DFT (r2SCAN) predicts that Na3BS3 [C2/c, #15] has an atomic volume of 20.3 A^3/atom. Experimentally, it has a volume of 20.90 Å³/atom (diffraction). DFT (r2SCAN) predicts that B2 ScPt has an atomic volume of 17.7 A^3/atom. When it is measured, the volume is 17.48 Å³/atom (diffraction).